We ran rSCAN on Sn4Si3C (P3m1, trigonal) (ε_biax = +0.75% in the (0001) plane) and found that its calculated band gap is 0.00 eV. When B4N3P (Cm, monoclinic) (ε_biax = -1.5% in the (001) plane) is calculated with PBEsol, the E_strain is 7.439 meV per atom and the mean biaxial stress (tension positive) is -11.09 GPa. When anti-rutile dititanium nitride (uniaxially strained by +1.5% along [110]) is calculated with GFN1-xTB (tight binding), the mean atomic volume is 12.4 A^3/atom. Experimentally, unstrained Ti2N (P42/mnm) has a volume of 12.37 Å³/atom (diffraction). We ran PBEsol on CsTlSiCl5Br (Imm2) and found that its average electronic part of the relative permittivity is 3.503 and its static refractive index n(0) averaged over directions is 1.872. We ran r²SCAN on MgCd3SeSTe2 (Pm) and found that its lowest zone-center optical phonon frequency (negative if imaginary) is 32.77 1/cm. When CaNiCN (P4/nmm) is calculated with LDA (remark: doubtful: it includes the strain energy of another functional's geometry), the heat of formation is -0.70 eV/atom. When Sn2HgZn3Te6 (P3m1) is calculated with PBEsol (remark: without LO-TO splitting), the highest-frequency Γ mode without LO–TO splitting is 178 1/cm. When cobalt monoaluminide (P2_13, cubic) is calculated with PBEsol, the lowest zone-center optical phonon frequency (negative if imaginary) is 141.2 1/cm. When Mo5Nb2Ta (I4/mmm, tetragonal) is calculated with PET-OMAD-S (machine-learned potential), the lowest zone-center optical phonon frequency (negative if imaginary) is 122.8 1/cm. When Be7CdS5Se3 (P3m1, trigonal) (ε_biax = +1.5% in the (0001) plane) is calculated with r²SCAN, the E_strain is 4.204 meV per atom and the mean biaxial stress (tension positive) is 2.621 GPa. When AgYAs (P6_3/mmc, hexagonal) is calculated with r2SCAN+rVV10, the calculated band gap is 0.00 eV. We ran BEEF-vdW on Rh2RuTa (P4/mmm, tetragonal) and found that its mean atomic volume is 14.9 A^3/atom. We ran AM05 on InScLuMg (F-43m, cubic) and found that its calculated band gap is 0.00 eV. We ran AM05 on NaLiAg2HfS4 (P-42m) and found that its polycrystalline shear modulus in the Voigt-Reuss-Hill approximation is 11.62 GPa, its Young's modulus (Voigt–Reuss–Hill average) is 30.86 GPa, its highest Gamma-point phonon wavenumber of the calculated cell is 409.6 1/cm, its mixing energy relative to NaAg3HfS4 and NaLi3HfS4 in the P-43m structure is -5.779 meV per atom, its Poisson's ratio (Voigt–Reuss–Hill average) is 0.328 and its aggregate compressional wave velocity V_P is 3.299 km s⁻¹. We ran LDA on InAlN2 (P3m1) and found that its harmonic average of the effective mass of holes over crystal directions is 0.459 m0. When Sr2SCl2 (P-3m1, trigonal) (at the lattice parameters of Ca2SCl2) is calculated with PBE0, the calculated E_g (direct) is 5.617 eV. When Ag3Sb (Pmmn, orthorhombic) is calculated with r2SCAN+D4, the electronic density of states near the Fermi level (within about 0.4 eV) is 0.200 states/eV per atom. When Ni2CuPt3Nb6 (C2/m, monoclinic) is calculated with PBEsol, the electronic density of states near the Fermi level (within about 0.4 eV) is 0.690 states/eV per atom, the polycrystalline shear modulus in the Voigt-Reuss-Hill approximation is 88.34 GPa, the Young's modulus (Voigt–Reuss–Hill average) is 234.6 GPa, the highest Gamma-point phonon wavenumber of the calculated cell is 268.8 1/cm, the mixing energy relative to Nb2PtNi and Nb2PtCu in the P4/mmm structure is -2.358 meV per atom and the Poisson's ratio (Voigt–Reuss–Hill average) is 0.328. When MoNiAl2 (Fm-3m) (+1% biaxial strain in the (001) plane) is calculated with HSE03, the mean atomic volume is 13.5 A^3/atom. We ran r²SCAN on ZrHf2Se2Te4 (P3m1, trigonal) and found that its electronic density of states near the Fermi level (within about 0.2 eV) is 0.150 states/eV per atom. We ran PBEsol on CuIrSc2 (Fm-3m, cubic) (+2.4% biaxial strain parallel to (110), zero out-of-plane strain) and found that its electronic density of states near the Fermi level (within about 0.2 eV) is 0.619 states/eV per atom, its ⟨v_F⟩ is 4.730 10⁵ m/s, its E_strain is 17.05 meV per atom and its mean biaxial stress (tension positive) is 6.580 GPa. We ran PBEsol on delafossite silver aluminum oxide (R-3m, rhombohedral) and found that its calculated E_g (direct) is 2.818 eV. When Tl3CuAs2Se2 (P-4m2, tetragonal) is calculated with r²SCAN, the heat of formation is -0.11 eV/atom. We ran SevenNet-0 (machine-learned potential) on diindium tritelluride (P2_1/m, monoclinic) (at the lattice parameters of Sc2Te3) and found that its lowest zone-center optical phonon frequency (negative if imaginary) is 17.42 1/cm. When RaAs2O6 (P-31m, trigonal) is calculated with PBEsol, the lowest zone-center optical phonon frequency (negative if imaginary) is 81.41 1/cm, the average electronic part of the relative permittivity is 3.610, the static refractive index n(0) averaged over directions is 1.900 and the refractive index difference n_e − n_o is -0.111. We ran PET-OMat-S (machine-learned potential) on ZnNiRhSc (F-43m, cubic) and found that its mean atomic volume is 14.5 A^3/atom. We ran PET-OMAD-S (machine-learned potential) on IrRuTaMg (F-43m, cubic) and found that its heat of formation is -0.50 eV/atom. When In2SSeTe (P2_1/m, monoclinic) (at the lattice parameters of Sb2SSeTe) is calculated with GW (G₀W₀@r2SCAN), the calculated E_g (direct) is 1.101 eV. When In2PTe (P4/mmm, tetragonal) is calculated with WC, the electronic density of states near the Fermi level (within about 0.4 eV) is 0.305 states/eV per atom. We ran r2SCAN+SOC on TlMgInCl6 (P312) and found that its mean atomic volume is 29.2 A^3/atom. When HgAg2GeS3Te (Cm, monoclinic) (ε_biax = +1.5% in the (001) plane) is calculated with r2SCAN0 (remark: doubtful), the calculated band gap is 1.69 eV. We ran TM on Cs2SeSO5 (P1, triclinic) and found that its mean atomic volume is 23.2 A^3/atom.